1. GeSi3O8 (R3m): PBEsol unit cell dimension a 5.340 Å, cell length c 26.24 Å, calculated density 2.190 g/cm3, mean nearest-neighbour distance 1.617 Å
2. Er2Mn11Co6C3 (R-3m): PBE unit cell dimension a 8.523 Å, cell length c 12.35 Å
3. Ge3SiO8 (P2/m), +1.6% biaxial strain in the (010) plane: PBEsol unit cell dimension a 4.444 Å, b 2.818 Å, cell length c 8.911 Å, calculated density 5.564 g/cm3, mean nearest-neighbour distance 1.851 Å, shortest O–X distance (X in the first shell) 1.819 Å
4. B2 MgAg (#221): PBEsol unit cell dimension a 3.282 Å, calculated density 6.209 g/cm3, mean nearest-neighbour distance 2.842 Å; vs measured: a = 3.31 Å (β', powder, 295 K, slightly Ag-rich, 17.34 wt% Mg, X-ray diffraction), density = 6.089 g/cm³ (beta', single crystal, 150 K)
5. MgZnSi₂N₄ (#4), +0.8% uniaxial strain along [100]: PBEsol unit cell dimension a 5.295 Å, b 5.017 Å, cell length c 6.328 Å, calculated density 3.989 g/cm3, mean nearest-neighbour distance 1.822 Å, shortest Mg–X distance (X in the first shell) 2.056 Å
6. YMn6NiO12 (C2/m): PBE+U unit cell dimension a 10.55 Å, b 7.525 Å, cell length c 7.329 Å, interaxial angle β in the conventional cell 133.8 degrees
7. V₃Mn (#65): PBE unit cell dimension a 2.926 Å, b 4.242 Å, cell length c 8.142 Å, calculated density 6.828 g/cm3, mean nearest-neighbour distance 2.461 Å, shortest Mn–X distance (X in the first shell) 2.423 Å
8. Ti3CN2 (P-3m1), +0.5% biaxial strain in the (0001) plane: PBE unit cell dimension a 3.039 Å, cell length c 7.384 Å, calculated density 5.162 g/cm3, mean nearest-neighbour distance 2.132 Å, shortest C–X distance (X in the first shell) 2.137 Å, longest C–X distance (X = first-shell neighbor) 2.137 Å
9. W₂Sn₂S₅Te₃ (#156): r2SCAN+D3(BJ) unit cell dimension a 3.372 Å, cell length c 27.73 Å, calculated density 6.982 g/cm3, mean nearest-neighbour distance 2.689 Å, shortest Te–X distance (X in the first shell) 2.712 Å, longest Te–X distance (X = first-shell neighbor) 3.841 Å
10. HfZr3O8 (I-42m): PBE unit cell dimension a 5.115 Å, cell length c 10.54 Å, calculated density 6.987 g/cm3, mean nearest-neighbour distance 2.076 Å
11. K2NaCl3 (P-3m1), +1.2% biaxial strain in the (0001) plane: PBE unit cell dimension a 4.381 Å, cell length c 10.59 Å, calculated density 1.957 g/cm3, mean nearest-neighbour distance 3.055 Å, shortest K–X distance (X in the first shell) 3.154 Å, longest K–X distance (X = first-shell neighbor) 3.155 Å
12. VSnSe₄ (#164), +1.5% uniaxial strain along [11-20]: PBE+D3(BJ) unit cell dimension a 3.648 Å, cell length c 11.59 Å, calculated density 5.980 g/cm3, mean nearest-neighbour distance 2.607 Å, shortest Sn–X distance (X in the first shell) 2.679 Å, longest Sn–X distance (X = first-shell neighbor) 2.689 Å
13. GeBi₂Te₄ (#160), -1.5% biaxial strain in the (0001) plane: rVV10 unit cell dimension a 4.357 Å, cell length c 43.02 Å, calculated density 7.052 g/cm3, mean nearest-neighbour distance 3.061 Å, shortest Ge–X distance (X in the first shell) 2.886 Å, longest Ge–X distance (X = first-shell neighbor) 2.886 Å; vs measured: unstrained GeBi2Te4 (hexagonal, R-3m): density = 7.54 g/cm³
14. Hf₃TiNb₂N₆ (#12): r²SCAN unit cell dimension a 13.73 Å, b 3.146 Å, cell length c 6.288 Å, calculated density 10.76 g/cm3, mean nearest-neighbour distance 2.187 Å, interaxial angle β in the conventional cell 104.2 degrees
15. monoclinic Ga₂O₃: PBEsol unit cell dimension a 12.28 Å, b 3.047 Å, cell length c 5.810 Å, calculated density 5.895 g/cm3, mean nearest-neighbour distance 1.867 Å, interaxial angle β in the conventional cell 103.7 degrees; vs measured: a = 4.982, c = 13.433 Å (298 K, on the paper's own axes), density = 5.88 g/cm³ (beta)
16. moncheite (PtTe₂): PBE+D3(BJ) unit cell dimension a 4.050 Å, cell length c 5.101 Å, calculated density 10.32 g/cm3, mean nearest-neighbour distance 2.704 Å, shortest Te–X distance (X in the first shell) 2.704 Å, longest Te–X distance (X = first-shell neighbor) 2.704 Å; vs measured: a = 4, c = 5.19 Å (hexagonal), density = 9.8 g/cm³ (CdI2 type, single crystal, slightly Pt-deficient, trace S, hydrostatic weighing)
17. Mg₁₅Tb₆Fe₈Ge (#225): PBE unit cell dimension a 13.50 Å
18. cubic SrTiO3 (Pm-3m), -4.5% uniaxial strain along [111]: LDA unit cell dimension a 3.836 Å, calculated density 5.409 g/cm3, mean nearest-neighbour distance 2.067 Å, shortest O–X distance (X in the first shell) 1.918 Å, longest O–X distance (X = first-shell neighbor) 1.918 Å, average strain perpendicular to the loading direction 1.212 %; vs measured: unstrained SrTiO3 (Pm-3m): density = 5.13 g/cm³ (specific gravity); unstrained SrTiO3 (cubic perovskite, Pm-3m): a = 3.905 Å (single crystal, XRD)
19. V2S5 (I4/mmm): PBE unit cell dimension a 6.132 Å, cell length c 10.89 Å, calculated density 2.126 g/cm3, mean nearest-neighbour distance 2.204 Å, minimum V–neighbor distance d_min 2.152 Å; vs measured: V2S5 (phase not stated): density = 3 g/cm³ (specific gravity)
20. Sn₂S₃Se (#46), +2% biaxial strain in the (001) plane: PBEsol unit cell dimension a 7.626 Å, b 10.66 Å, cell length c 7.286 Å, calculated density 4.626 g/cm3, mean nearest-neighbour distance 2.602 Å, shortest Sn–X distance (X in the first shell) 2.570 Å
21. ZrPtS₂Se₂, 2D sheet: r²SCAN unit cell dimension a 3.675 Å, b 6.105 Å, mean nearest-neighbour distance 2.470 Å, thickness excluding van der Waals radii 3.188 Å, shortest S–X distance (X in the first shell) 2.419 Å, longest S–X distance (X = first-shell neighbor) 2.584 Å
22. Rb₂Cr₂O₇ (#15), -1.5% uniaxial strain along [010]: LDA unit cell dimension a 12.93 Å, b 7.207 Å, cell length c 7.501 Å, calculated density 3.680 g/cm3, mean nearest-neighbour distance 1.834 Å, shortest Rb–X distance (X in the first shell) 2.770 Å; vs measured: Rb2Cr2O7 (C2/c): a = 13.33, b = 7.55, c = 7.73 Å (X-ray diffraction, on the paper's own axes); unstrained Rb2Cr2O7 (phase not stated): density = 3.1 g/cm³
23. Li₂SO (#186): LDA unit cell dimension a 3.545 Å, cell length c 8.365 Å, calculated density 2.259 g/cm3, mean nearest-neighbour distance 1.994 Å
24. LaYSc2O6 (R32), at 8 GPa: PBE unit cell dimension a 5.657 Å, cell length c 13.52 Å, calculated density 5.501 g/cm3, mean nearest-neighbour distance 2.101 Å, shortest Sc–X distance (X in the first shell) 2.053 Å, longest Sc–X distance (X = first-shell neighbor) 2.078 Å
25. Mn₂AsCl (#99): rev-vdW-DF2 unit cell dimension a 3.902 Å, cell length c 5.330 Å, calculated density 4.506 g/cm3, mean nearest-neighbour distance 2.427 Å, shortest As–X distance (X in the first shell) 2.453 Å, longest As–X distance (X = first-shell neighbor) 2.453 Å
26. BaHfSi₃O₉ (#188), +0.8% biaxial strain in the (0001) plane: r²SCAN unit cell dimension a 6.818 Å, cell length c 9.947 Å, calculated density 4.513 g/cm3, mean nearest-neighbour distance 1.736 Å, shortest Ba–X distance (X in the first shell) 2.800 Å, longest Ba–X distance (X = first-shell neighbor) 2.800 Å; vs measured: unstrained BaHfSi3O9 (P-6c2): a = 6.773, c = 10.005 Å (diffraction)
27. PdTe₂ (#205), at 3 GPa: PBEsol unit cell dimension a 6.532 Å, calculated density 8.619 g/cm3, mean nearest-neighbour distance 2.697 Å, shortest Te–X distance (X in the first shell) 2.697 Å, longest Te–X distance (X = first-shell neighbor) 2.961 Å, relative volume change -2.943 %; vs measured: PdTe2 (CdI2 type, P-3m1) at ambient pressure: density = 8.29 g/cm³ (polycrystal)
28. Ni4Au2Si7 (C2/m): PBE unit cell dimension a 12.88 Å, b 3.782 Å, cell length c 8.011 Å, interaxial angle β in the conventional cell 110.0 degrees
29. MnFe₂ (#69), -1.6% biaxial strain in the (010) plane: PBE unit cell dimension a 2.752 Å, b 4.032 Å, cell length c 11.88 Å, calculated density 8.399 g/cm3, mean nearest-neighbour distance 2.405 Å, shortest Fe–X distance (X in the first shell) 2.405 Å
30. Ti₂SSe₃, 2D sheet, +0.75% uniaxial strain in its plane, at right angles to a shortest lattice vector: LDA unit cell dimension a 3.388 Å, b 5.945 Å, mean nearest-neighbour distance 2.444 Å, thickness excluding van der Waals radii 3.123 Å, shortest Se–X distance (X in the first shell) 2.508 Å, longest Se–X distance (X = first-shell neighbor) 2.532 Å
31. MgPb₃O₄ (#107), +0.75% biaxial strain in the (001) plane: rev-vdW-DF2 unit cell dimension a 5.736 Å, cell length c 9.482 Å, calculated density 7.558 g/cm3, mean nearest-neighbour distance 2.143 Å, shortest Pb–X distance (X in the first shell) 2.348 Å, longest Pb–X distance (X = first-shell neighbor) 2.356 Å
32. Ga₃AlN₄ (#156), +2% uniaxial strain along [0001]: PBE unit cell dimension a 3.184 Å, cell length c 10.60 Å, calculated density 5.214 g/cm3, mean nearest-neighbour distance 1.950 Å, shortest N–X distance (X in the first shell) 1.927 Å, longest N–X distance (X = first-shell neighbor) 2.007 Å